Calculated properties

Q: What does PET-MAD-S 1.6 (machine-learned potential) give for orthorhombic germanium ditelluride (Fdd2, No. 43)?
A: The volume per atom is 38.1 Å3/atom.

Q: What does hybrid DFT (HSE06) give for hexagonal Ni<sub>2</sub>Ir intermetallic (P-6m2, No. 187) (remark: doubtful)?
A: The volume per atom is 12.6 Å3/atom.

Q: What does DFT (PBEsol) give for BaIr2As2 (I4/mmm)?
A: The volume per atom is 20.8 Å3/atom.

Task: estimate the PET-OMAD-S+D3(BJ) (machine-learned potential) result for tetragonal Ga<sub>4</sub>As<sub>2</sub>PSb (I-4, No. 82).
Answer: volume per atom 22.6 Å3/atom

Task: estimate the DFT (r2SCAN) result for orthorhombic InGa<sub>3</sub>SbAs<sub>3</sub> (Amm2, No. 38).
Answer: volume per atom 25.6 Å3/atom

Task: estimate the rev-vdW-DF2 result for tetragonal Li<sub>5</sub>PS (P4/mmm, No. 123).
Answer: volume per atom 14.1 Å3/atom

Q: What does SG4 give for BaMg2Cu2 (I4/mmm) (+0.75% uniaxial strain along [001])?
A: The volume per atom is 22.9 Å3/atom.

Q: What does TM give for monoclinic Y<sub>2</sub>SiTe (C2/m, No. 12)?
A: The volume per atom is 26.4 Å3/atom.

Q: What does PET-OMat-S (machine-learned potential) give for ZnAs (P-1)?
A: The volume per atom is 21.7 Å3/atom.
In experiments on ZnAs (Pbca), the volume is 19.49 Å³/atom (300 K, diffraction).

Task: estimate the MACE-MPA-0+D3(BJ) (machine-learned potential) result for YGaSe3 (R3m).
Answer: volume per atom 26.3 Å3/atom

Q: What does DFT (r2SCAN) give for monoclinic CaTeF<sub>6</sub> (C2/m, No. 12)?
A: The volume per atom is 20.0 Å3/atom.

Task: estimate the DFT (PBEsol) result for rhombohedral Li<sub>5</sub>HF<sub>4</sub> (R-3m, No. 166).
Answer: volume per atom 8.1 Å3/atom

Q: What does PET-OMAD-S (machine-learned potential) give for monoclinic BiTeS (C2/m, No. 12)?
A: The volume per atom is 29.9 Å3/atom.

Q: What does DFT (PBEsol) give for tetragonal lithium barium thallium antimonide (LiBaTlSb<sub>2</sub>) (I-4m2, No. 119)?
A: The volume per atom is 30.0 Å3/atom.

Task: estimate the DFT (PBEsol) result for tetragonal Ba<sub>4</sub>Mg<sub>4</sub>Cu<sub>3</sub>Ag intermetallic (I4mm, No. 107).
Answer: volume per atom 28.7 Å3/atom

Q: What does PET-OMAD-S (machine-learned potential) give for Cd7S2Se2Te3 (C2/m)?
A: The volume per atom is 23.6 Å3/atom.